Compound & Space group & measured & Theory & Cell volume per atom [Å3/atom] \\
\hline
ZrSiTe & P4/nmm, tetragonal & volume = 21.58 Å³/atom (diffraction) & optB86b-vdW & 21.6 \\
K3VO(CO3)(O2)2 & Cm, monoclinic & volume = 15.14 Å³/atom (296 K, diffraction) & r2SCAN & 14.8 \\
SrGa2I4 & Cmcm & - & r2SCAN+rVV10 & 36.1 \\
SrInPO4 & Pnma, orthorhombic & - & r2SCAN+rVV10 & 14.5 \\
Cu2SbS4 & P-3m1, trigonal & - & PBEsol & 19.3 \\
vacancy-ordered double perovskite Cs2GeCl6 & - & volume = 29.56 Å³/atom (diffraction) & HSE06 & 32.1 \\
Rb2(NO2)Br & C2, monoclinic & - & r2SCAN & 27.8 \\
PbThSe & I4/mmm, tetragonal & - & r2SCAN & 27.6 \\
LaY2Al2 & Cmmm, orthorhombic & - & r2SCAN & 27.6 \\
CdSb2Se4 & R-3m, rhombohedral & - & r2SCAN+rVV10 & 26.0 \\
Li2ThN2 & P-3m1 & Li2ThN2 (P-3): volume = 13.11 Å³/atom (diffraction) & HSE06 & 12.8 \\
SrLuMoH7 & P3m1 & - & r2SCAN & 10.6 \\
Na2Sn2O3 & I2_13, cubic & - & r2SCAN & 16.5 \\
Zr6PdBi2 & P-62m, hexagonal & - & r2SCAN & 22.8 \\
RbHClF & Cm & - & r2SCAN & 23.5 \\
Li2FeGaTe4 & P-4m2, tetragonal & - & r2SCAN+rVV10 & 27.0 \\
NaAg2 & Fd-3m, cubic & volume = 20.72 Å³/atom (diffraction) & r2SCAN & 20.6 \\
Rb2Ni3Se4 & Fmmm, orthorhombic & - & r2SCAN+rVV10 & 24.0 \\
Na2B3C3 & P-62m, hexagonal & - & r2SCAN & 10.5 \\
SrSn2P2 & R-3m, rhombohedral & - & HSE06+D3 & 24.5 \\
Nb2MoB & Cmcm, orthorhombic & - & r2SCAN & 14.1 \\
HgTaWS4 & Amm2, orthorhombic & - & HSE06 & 27.1 \\
Ho3InAs4 & Pm-3m & - & r2SCAN & 24.1 \\
Lu2O2(CO3) & Cmcm, orthorhombic & - & r2SCAN & 11.5 \\